| formula | space group | method | calculated VBM–CBM gap [eV] | measured |
|---|---|---|---|---|
| GaCoMn2 | P4/mmm, tetragonal | r2SCAN+SOC | 0.00 | GaCoMn2 (F-43m): band gap 0 eV (metallic, no gap) |